r²SCAN run on CaMg5As4 [P-3m1], +2% biaxial strain in the (0001) plane finished: V/N = 22.8 A^3/atom
HSE06 run on BaPt3Cu2 [P6/mmm, no. 191], +1.2% [0001] uniaxial strain finished: V/N = 18.3 A^3/atom
GGA-PBEsol run on Rb3SbF6 [R3, no. 146], -2% isotropic strain within the (0001) plane finished: V/N = 20.4 A^3/atom
PET-MAD-S 1.6 (machine-learned potential) run on Ti3MoAl2 [P4/mmm], at 6 GPa finished: V/N = 15.4 A^3/atom
GFN1-xTB (tight binding) run on W [Im-3m], -2.25% uniaxial strain along [111] finished: V/N = 16.9 A^3/atom [measured: unstrained W (Im-3m): volume 15.85 Å³/atom (diffraction)]
PET-OMat-S (machine-learned potential) run on Cu2GaAlSe4 [Fmm2, no. 42] finished: V/N = 22.4 A^3/atom
r²SCAN run on Co3Ga2 [P4/mmm] (remark: doubtful) finished: V/N = 11.6 A^3/atom
GGA-PBEsol run on Ti3Fe2Co [Cm] finished: V/N = 12.9 A^3/atom
GGA-PBEsol run on TaAsP [P2/c], -1.6% uniaxial strain along [010] finished: V/N = 16.5 A^3/atom
optPBE-vdW run on C10H6N2O4 [P-1, no. 2], pressure: 3 GPa finished: V/N = 8.9 A^3/atom [measured: C10H6N2O4 (P-1) at ambient pressure: volume 10.78 Å³/atom (diffraction)]
PET-OMAD-S (machine-learned potential) run on Pt2Zn4GaSi [P-6m2, no. 187] finished: V/N = 15.2 A^3/atom
GGA-PBEsol run on Pd8SbP2 [C2/m, no. 12], -0.75% isotropic strain within the (100) plane finished: V/N = 14.9 A^3/atom
r²SCAN run on MgHfF6 [P-31c, no. 163] finished: V/N = 13.1 A^3/atom
Stillinger-Weber (force field) run on HgCd3Zn4Te8 [R3m, no. 160] finished: V/N = 31.0 A^3/atom
HSE06 run on Sr2Ca4SeTe5 [C2/m, no. 12], +2% [010] uniaxial strain finished: V/N = 33.4 A^3/atom
GGA-PBEsol run on Co3Pd5 [P4/mmm, no. 123], -3% isotropic strain within the (001) plane finished: V/N = 12.8 A^3/atom
PET-OMat-S (machine-learned potential) run on Cr3Hf2Ta3C8 [P2/m, no. 10] finished: V/N = 10.7 A^3/atom
GGA-PBEsol run on Ti2Te [P6_3/mmc, no. 194] finished: V/N = 19.4 A^3/atom
PET-OMat-S (machine-learned potential) run on Cr3Al2Ga2 [Cmmm, no. 65] finished: V/N = 14.3 A^3/atom
r2SCAN+D3(BJ) run on gray arsenic, +2% [1-100] uniaxial strain finished: V/N = 21.7 A^3/atom [measured: unstrained As (R-3m): volume 21.52 Å³/atom (299 K, diffraction)]
rVV10 run on Co4Zn [I4/m, no. 87], ferromagnetic alignment finished: V/N = 11.5 A^3/atom
CHGNet 0.3.0 (machine-learned potential) run on Sc5Sb [Cmmm, no. 65] finished: V/N = 23.5 A^3/atom
GGA-PBEsol run on Mo6Co7 [R-3m, no. 166] finished: V/N = 12.3 A^3/atom [measured: volume 12.90 Å³/atom (diffraction)]
GGA-PBEsol run on Cu2Cr3SbS8 [R-3m, no. 166] finished: V/N = 17.3 A^3/atom
r²SCAN run on Ba2IrO4 [I4/mmm, no. 139], -2% isotropic strain within the (001) plane finished: V/N = 15.0 A^3/atom
r²SCAN run on Ag3InGa2Se6 [C2/m, no. 12], +4.5% [100] uniaxial strain finished: V/N = 21.6 A^3/atom
r2SCAN+rVV10 run on La3Fe2O7 [I4/mmm, no. 139] finished: V/N = 12.9 A^3/atom
r²SCAN run on Sr2CaBi2 [Cmc2_1, no. 36], +1% isotropic strain within the (001) plane (remark: doubtful: it relaxed to a cell whose proportions differ from the given one's by over 8%) finished: V/N = 39.6 A^3/atom
rev-vdW-DF2 run on ZnGa2SiO6 [P-6m2, no. 187], pressure: 2 GPa finished: V/N = 10.5 A^3/atom
GGA-PBEsol run on Ti5Cu6Al [Immm], +1.6% biaxial strain in the (010) plane finished: V/N = 13.9 A^3/atom
r²SCAN run on TlGeTe3 [P21/m], at 1.5 GPa (remark: doubtful: the cells may differ in a second way, such as a distortion that only some of them made, so their differences needn't come from the stated change) finished: V/N = 29.8 A^3/atom
GGA-PBEsol run on Fe2Co3Ga [Cmmm, no. 65] finished: V/N = 11.3 A^3/atom